rhombohedral Ca3PN (R-3c) was studied in r2SCAN, where its volume equals 20.8 Å³/atom. As measured, Ca3PN (Pm-3m) has a volume of 21.16 Å³/atom (diffraction).